First-principles data

Compound, Space group, Case, Functional, Remark, Result, lab value
Ta2ReS5Se, Cm, "2D slab, 2L", HISS+SOC, -, average DOS within approximately ±0.2 eV of the Fermi level 0.298 states/eV per atom, -
VMo3, Immm, "(010) facet, 8.7 Å thick", HSE06, doubtful, average DOS within approximately ±0.2 eV of the Fermi level 0.584 states/eV per atom, -
TaMn, Pm-3m, "(110) surface, 6.4 Å film", optB88-vdW, -, net magnetization 0.40 μ_B/atom, -
3R-YCuO2, -, "Cd substituting for Y, 1/7 substitution", SCAN, -, total spin moment per cell 1 μ_B; maximum site-projected spin moment 0.147 μ_B, -
CsC2N5, C2/c, "(001) facet, 6.0 Å thick", LDA, doubtful: it includes the strain energy of another functional's geometry, surface formation energy 0.16 J/m2, -
TiNiSi, P-62m, "(10-10) facet, 10.5 Å thick", BEEF-vdW, doubtful: it includes the strain energy of another functional's geometry, surface formation energy 2.62 J/m2, -
Na4CoO4, P-1, "Cl substituting for O (site 4 of 4), 1 in 16", r2SCAN+rVV10, not the ground state, total spin moment per cell 19 μ_B; maximum site-projected spin moment 3.063 μ_B, -
Sc4PtCu2Ga, R-3m, -, r2SCAN+SOC, -, average DOS within approximately ±0.4 eV of the Fermi level 0.605 states/eV per atom, -
RbBa2TaO5, Immm, -, HSE06, -, formation energy -2.77 eV/atom, -
ZrIrPt2, P4/mmm, -, HSE06, -, average DOS within approximately ±0.4 eV of the Fermi level 0.448 states/eV per atom, -
BaSrScTiO6, F-43m, -, MACE-MPA-0 (machine-learned potential), -, elastic-constant Debye temperature TD 506.6 K, -
zircon-type scandium vanadate, -, -, PBEsol, -, B0 160 GPa, "bulk modulus 178 GPa (zircon, 300 K, high-pressure powder XRD)"
Ta2Ni5, C2/c, -, HISS, -, average DOS within approximately ±0.4 eV of the Fermi level 0.542 states/eV per atom, -
Ta2V3Mo, R-3m, -, PET-OMAD-S (machine-learned potential), -, formation energy -0.12 eV/atom, -
pyrite-type GeN2, -, "Br substituting for Ge, 1/8 substitution", r2SCAN, -, lattice parameter along the a axis 4.768 Å; ⟨d⟩ from the doped site to its 6 NNs 2.224 Å; change in cell volume per atom 5.518 %, -
ScZrIn, -, "slab cut parallel to the (100) plane, ≈8-Å-thick layer", TASK, -, average DOS within approximately ±0.2 eV of the Fermi level 0.833 states/eV per atom, -
CsHgInCl6, P312, -, HSE06, doubtful, harmonic mean of the directional hole effective masses 4.378 mₑ, -
Cs2PdHgCl6, I4/mmm, -, LDA, doubtful: it includes the strain energy of another functional's geometry, formation energy -1.32 eV/atom, -
La2MnPd3Sb4, C222, "Ge substituting for Sb (site 2 of 3), 1/12 substitution", PBEsol+DMFT, not the ground state, largest paramagnetic-state d-shell local moment at long times 3.510 μ_B; largest instantaneous d-electron local moment 3.645 μ_B, -
In5Bi2Te, Fmm2, "neutral antisite Bi on the Te sublattice, supercell size: 32 atoms, reference: pure elements", PBEsol, -, defect formation enthalpy ΔHf 0.48 eV, -
Co2Zr3Si4, C2/m, "Hf substituting for Zr (13-fold site), 1/9 substitution", r2SCAN, -, lattice parameter along the a axis 9.934 Å; length of lattice vector b 3.867 Å; c-axis length 7.496 Å; ⟨d⟩ from the doped site to its 13 NNs 2.851 Å; change in cell volume per atom -0.329 %, -
La3Rh2In3, P-62m, "(10-10) facet, 6.6 Å thick", r2SCAN+SOC, doubtful: it includes the strain energy of another functional's geometry, surface formation energy 0.91 J/m2, -
Y3Fe4Ga4, I-43m, "(001) facet, 10.9 Å thick", LDA, -, E_vac − EF 4.48 eV, -
Sc6GaN7, C2/m, "S substituting for N (site 4 of 4), 1/21 substitution", r2SCAN, -, calculated largest gap near EF 0.677 eV; calculated E_gap (HOMO-LUMO) 0.000 eV, -